Computed values

When Ni3Co (alloy, Fm-3m) is measured, the saturation moment per atom is 0.9625 μB (magnetic induction).
Q: What does LDA give for Ni3Co (P-6m2, No. 187)?
A: The magnetic moment is 0.86 μB per atom.

Q: What does PBEsol give for Ir8Fe3 (C2/m, No. 12) (+2.25% shear strain between [001] and [010])?
A: The magnetic moment is 0.64 μB per atom.